Simulation summary

LiZr<sub>2</sub>S<sub>4</sub> (C2/m), -2.4% equibiaxial strain in (100); DFT-r2SCAN; length of lattice vector a: 14.11 Å; b: 3.536 Å; cell parameter along the c axis: 6.137 Å; density: 3.815 g/cm3; average nearest-neighbor distance: 2.554 Å; shortest S–X distance (X in the first shell): 2.541 Å
BVO<sub>4</sub> (I-4), [110] axis strained uniaxially by -0.8%; DFT-PBEsol; length of lattice vector a: 4.959 Å; cell parameter along the c axis: 7.276 Å; density: 2.334 g/cm3; average nearest-neighbor distance: 1.501 Å; shortest O–X distance (X in the first shell): 1.460 Å; maximum first-shell bond length around oxygen: 1.460 Å
MgSc6HfO12 (C2), -1.5% biaxial strain in the (001) plane, other dimensions held; SevenNet-l3i5 (machine-learned potential); strain energy E<sub>s</sub>: -10.84 meV per atom; average in-plane stress (tensile positive): 0.308 GPa
Zn<sub>4</sub>Te<sub>3</sub>S (Cm); HSE06@PBE; computed bandgap energy: 1.5 eV
In<sub>3</sub>AlGa<sub>2</sub>P<sub>6</sub> (P31m), -1% equibiaxial strain in (0001); HSE06@PBE; computed E<sub>g</sub> (direct): 1.841 eV
SiGe<sub>5</sub>N<sub>8</sub> (Pm); DFT (LDA); directionally averaged hole effective mass (harmonic mean): 1.494 m0
GaAlAsSb (R3m); PBE+D3(BJ); elastic tensor component C<sub>44</sub>: 29.04 GPa; ν<sub>VRH</sub>: 0.259; empirically estimated Vickers hardness: 4.955 GPa; polycrystalline longitudinal sound velocity: 4.661 km/s; transverse sound velocity v<sub>t</sub> of the polycrystalline aggregate: 2.657 km/s; Debye temperature from elastic wave velocities: 296.0 K
Mg<sub>2</sub>ZnO<sub>3</sub> (P-6m2), [1-100] axis strained uniaxially by +1.2%; MACE-MPA-0 (machine-learned potential); strain energy E<sub>s</sub>: 0.415 meV per atom; stress along the uniaxial loading direction (positive for tension): 0.984 GPa
Hg<sub>2</sub>STe (R3m); Stillinger-Weber (force field); volume per atom: 29 Å3/atom
AlBNAs (R3m), at a pressure of 1 GPa; r2SCAN+rVV10; length of lattice vector a: 2.978 Å; cell parameter along the c axis: 39.35 Å; density: 4.178 g/cm3; average nearest-neighbor distance: 1.880 Å; shortest Al–X distance (X in the first shell): 1.826 Å; maximum first-shell bond length around aluminum: 1.924 Å
RuCo<sub>2</sub>Si<sub>6</sub> (P-3m1); DFT-PBEsol; volume per atom: 13 Å3/atom
potassium copper titanium nitride KCuTiN2 (P-4m2), +1% biaxial strain in the (001) plane; DFT-PBEsol; computed bandgap energy: 0.9 eV
ZrTiO4 (I-4m2); DFT-r2SCAN; volume per atom: 13 Å3/atom
Na<sub>2</sub>PtSi<sub>2</sub> (P-3m1); DFT-PBE; volume per atom: 30 Å3/atom
ferroelectric NaNO<sub>2</sub>; MACE-MPA-0 (machine-learned potential); ΔE<sub>f</sub>: -1.0 eV atom⁻¹ [observed: formation enthalpy -358.65 kJ/mol, or -0.92929 eV/atom (298 K)]
HfVAlC (P-6m2), P3m1-type order, 0% pairs of dissimilar atoms; vdW-DF-cx; density of electronic states g(E) within roughly 0.4 eV on either side of the Fermi level: 0.503 states/eV per atom
NbSe<sub>2</sub>, sheet, biaxial strain ε<sub>∥</sub> = +2.4%; DFT-PBE; frequency of the lowest Γ-point optical mode (negative values denote imaginary frequencies): 118.2 cm-1
CdHgZnS<sub>3</sub> (P3m1); MACE-MPA-0 (machine-learned potential); ΔE<sub>f</sub>: -0.5 eV atom⁻¹
novgorodovaite (CaCH<sub>2</sub>O<sub>3</sub>Cl), +2% equibiaxial strain in (001); SevenNet-l3i5 (machine-learned potential); volume per atom: 13 Å3/atom [observed: unstrained CaCH2O3Cl (C2/m): volume 11.88 Å³/atom (diffraction)]
Y<sub>2</sub>CoGe<sub>2</sub>O<sub>8</sub> (P1); PBE+U; maximum site-projected spin moment: 2.690 μB
AuScF<sub>4</sub> (R-3m); DFT-PBE; ΔE<sub>f</sub>: -2.6 eV atom⁻¹
Al<sub>5</sub>InAs<sub>3</sub>P<sub>3</sub> (P1), [100] axis strained uniaxially by +3.6%; DFT-PBEsol; length of lattice vector a: 7.146 Å; b: 6.849 Å; cell parameter along the c axis: 6.924 Å; density: 3.448 g/cm3; average nearest-neighbor distance: 2.415 Å; shortest In–X distance (X in the first shell): 2.535 Å
InV<sub>3</sub>O<sub>8</sub> (Pnnm); PBE+U; maximum site-projected spin moment: 1.860 μB
Pd<sub>3</sub>AlPb<sub>2</sub>Br<sub>2</sub> (Imm2), at the lattice parameters of Pd<sub>3</sub>AlPb<sub>2</sub>I<sub>2</sub>; optB88-vdW (remark: doubtful: the k-mesh, or the interpolation on it, may be too coarse); density of electronic states g(E) within roughly 0.2 eV on either side of the Fermi level: 0.335 states/eV per atom
Ba2OTe (P3m1), at 3 GPa; DFT-PBE; length of lattice vector a: 4.465 Å; cell parameter along the c axis: 8.401 Å; density: 4.788 g/cm3; average nearest-neighbor distance: 2.736 Å; shortest Te–X distance (X in the first shell): 3.191 Å; maximum first-shell bond length around tellurium: 3.237 Å
Nb<sub>2</sub>Ru<sub>4</sub>CuAl<sub>3</sub> (Amm2), -1.6% equibiaxial strain in (010); DFT-r2SCAN; density of electronic states g(E) within roughly 0.2 eV on either side of the Fermi level: 0.514 states/eV per atom; strain energy E<sub>s</sub>: 8.580 meV per atom; average in-plane stress (tensile positive): -6.075 GPa
SrLa<sub>2</sub>CoO<sub>5</sub> (I4/mcm); DFT-r2SCAN; net magnetic moment μ: 0.0 μB per atom
Zr<sub>2</sub>MoN<sub>3</sub> (P-3m1), -2% equibiaxial strain in (0001); DFT-PBEsol; length of lattice vector a: 3.117 Å; cell parameter along the c axis: 7.787 Å; density: 8.120 g/cm3; average nearest-neighbor distance: 2.207 Å; shortest Mo–X distance (X in the first shell): 2.176 Å; maximum first-shell bond length around molybdenum: 2.176 Å
SiSn (P3m1); WC; volume per atom: 27 Å3/atom
Ba<sub>2</sub>Ag<sub>2</sub>CS (P-6m2); DFT-PBEsol (remark: doubtful); density of electronic states g(E) within roughly 0.2 eV on either side of the Fermi level: 0.122 states/eV per atom
Li<sub>2</sub>TaNbAs<sub>2</sub>Cl<sub>2</sub> (P-6m2); r2SCAN+D3(BJ)+SOC (remark: doubtful: it includes the strain energy of another functional's geometry); ΔE<sub>f</sub>: -0.7 eV atom⁻¹
L12 NbRu<sub>3</sub>; rVV10; density of electronic states g(E) within roughly 0.2 eV on either side of the Fermi level: 1.194 states/eV per atom; ⟨v<sub>F</sub>⟩: 4.609 10⁵ m/s